Computed values

As1 Cu1 Se1 (No. 11) by r²SCAN → mean atomic volume 18 Å3/atom [expt.: As1 Cu1 Se1 (Pbcn): volume 21.29 Å³/atom (diffraction)]